Simulation summary

| crystal | symmetry | case | lab value | theory | remark | result |
|---|---|---|---|---|---|---|
| As2 La1 O2 Y1 Zn2 | P4mm, no. 99 | 1 + 1 superlattice | - | hybrid DFT (HSE06) | - | median energy of the optical transitions 4.917 eV |
| MnPtS4 | C2/m | - | - | DFT (LDA) | - | reflectance at 589 nm 44.17 %; refractive index at 589 nm 3.785; extinction coefficient at 589 nm 2.055; refractive index at 193 nm 1.829; extinction coefficient at 193 nm 1.304 |
| Nb1 Ti1 | Pmmn, no. 59 | - | - | DFT (PBEsol) | - | formation energy 0.04 eV per atom |
| Co2 Ir1 Mo4 Rh1 | P4/nmm, no. 129 | 2 + 2 superlattice | - | DFT (PBEsol) | - | elastic Debye temperature 478.1 K |
| Al3 Cu1 Pt1 | P2/m, no. 10 | 1 + 1 superlattice | - | MACE-MPA-0 (machine-learned potential) | - | volume 15.5 Å³ per atom |
| Bi1 Hg1 Na1 Sr1 | F-43m, no. 216 | - | - | hybrid DFT (HSE06) | - | lattice constant a 7.920 Å; density 6.956 g/cm³; mean distance to the nearest neighbour 3.429 Å; mean distance from Hg to its 8 nearest neighbours 3.429 Å |
| Cd6 La1 Y1 | P4/nmm, no. 129 | 2 + 2 superlattice | - | DFT (PBEsol) | doubtful: the k-mesh, or the interpolation on it, may be too coarse | density of states within about 0.4 eV of the Fermi level 0.381 states/eV per atom |
| Ba1 Hg1 O2 | R-3m, no. 166 | - | Ba1 Hg1 O2 (P6322): volume 20.59 Å³/atom (diffraction) | DFT (r2SCAN) | - | volume 23.9 Å³ per atom |
| GaInO2 | R-3m | - | - | DFT (PBEsol) | - | calculated band gap 0.00 eV |
| Ga1 Mo3 Rh1 V3 | R-3, no. 148 | 2 + 2 superlattice | - | DFT (PBEsol) | - | volume 14.1 Å³ per atom |
| Cu3Ag3In2 | R-3m | 2 + 2 superlattice | - | DFT (r2SCAN) | - | formation energy 0.03 eV per atom |
| Gd1 Ge1 Si1 Zn2 | P4/mmm, no. 123 | 1 + 1 superlattice | - | DFT (PBEsol) | - | volume 17.7 Å³ per atom |
| Gd1 Pd2 Ru2 Y1 | Pmma, no. 51 | 2 + 2 superlattice | - | PET-OMat-S (machine-learned potential) | - | shear modulus (Hill average) 51.85 GPa; Young's modulus (Hill average) 137.9 GPa; Poisson's ratio (Hill average) 0.330; longitudinal speed of sound in a polycrystal 4.549 km/s; transverse speed of sound in a polycrystal 2.290 km/s; elastic Debye temperature 289.0 K |
| HfMn2Co2Zn | P-4m2 | 2 + 2 superlattice | - | SevenNet-l3i5 (machine-learned potential) | - | bulk modulus 136 GPa |
| Se4 V1 Zn2 | I-4, no. 82 | - | - | WC | - | calculated band gap 0.00 eV |
| Sb3TeS | P2/m | 1 + 1 superlattice | - | hybrid DFT (HSE06) | doubtful: it includes the strain energy of another functional's geometry | formation energy -0.02 eV per atom |
| InBiTeSe | R3m | 1 + 1 superlattice | - | DFT (r2SCAN) | - | bulk modulus 32 GPa |
| Al1 Mo2 Nb1 | P4/mmm, no. 123 | - | - | PET-MAD-S 1.6 (machine-learned potential) | - | volume 15.8 Å³ per atom |
| TiTaMoCo | Imm2 | - | - | DFT (r2SCAN) | - | density of states within about 0.4 eV of the Fermi level 0.817 states/eV per atom; spin polarisation near the Fermi level 26.28 %; largest spin moment on one atom 1.544 μB |
| Cs1 Gd1 S2 | R-3m, no. 166 | - | - | PBEsol+U | - | largest spin moment on one atom 6.868 μB |
| Mg2TiGeO6 | Amm2 | 2 + 2 superlattice | - | hybrid DFT (HSE06) | - | formation energy -2.56 eV per atom |
| BaSr3In4As2P2 | I4mm | 1 + 1 superlattice | - | PET-MAD-S 1.6 (machine-learned potential) | - | shear modulus (Hill average) 19.80 GPa; Young's modulus (Hill average) 49.93 GPa; elastic constant C11 82.28 GPa; elastic constant C12 13.34 GPa; elastic constant C13 10.16 GPa; elastic constant C33 81.21 GPa |
| As1 Cu1 Mg1 P1 Y1 | P3m1, no. 156 | 2 + 2 superlattice | - | DFT (r2SCAN) | - | formation energy -1.03 eV per atom |
| CoRhIn4 | Pmmm | 2 + 2 superlattice | - | SevenNet-0 (machine-learned potential) | - | volume 20.7 Å³ per atom |